1. tetragonal perovskite KNbO3, biaxially strained by -2% in the (110) plane: DD-RSH-CAM computed smallest direct gap 4.608 eV
2. L10 CoPt: LDA (VWN) magnetic moment 1.07 μB per atom; vs expt.: net moment = 1.2 μB/atom